MEAM (force field) gives Mn2Co (I41/amd) (remark: not the ground state) a volume of 11.7 Å³/atom.
r2SCAN gives orthorhombic Ge1 Si1 W1 (No. 65) a volume of 14.2 Å³/atom.
MACE-MPA-0 (machine-learned potential) predicts that Hf3Nb2C3N2 (I4/mmm) has a volume of 11.7 Å³/atom.
PBEsol gives K2VBr6 (Fm-3m) a volume of 29.1 Å³/atom.
r2SCAN gives cubic Mn1 S4 Sc3 (No. 221) a volume of 17.6 Å³/atom.
PBEsol predicts that tetragonal Ir5 Ta4 Zn1 (No. 123) has a volume of 15.2 Å³/atom.
MACE-MPA-0 (machine-learned potential) gives Co2Ge (Pnma) a volume of 11.6 Å³/atom.
r2SCAN predicts that orthorhombic Co5 Ru1 Ta2 (No. 65) has a volume of 12.2 Å³/atom.
r2SCAN+D3(BJ)-ATM predicts that cubic Ge1 Ir1 La1 (No. 198) has a volume of 22.7 Å³/atom.
HSE06 predicts that monoclinic Hg2 S1 Se2 Sn4 Te3 (No. 6) has a volume of 30.6 Å³/atom.
In the lab, Al2 O4 Pb1 (Ama2) shows a volume of 14.14 Å³/atom (diffraction). SevenNet-l3i5 (machine-learned potential) predicts that orthorhombic Al2 O4 Pb1 (No. 40) has a volume of 14.7 Å³/atom.
r2SCAN predicts that cubic Au1 Y2 Zn1 (No. 225) has a volume of 22.9 Å³/atom.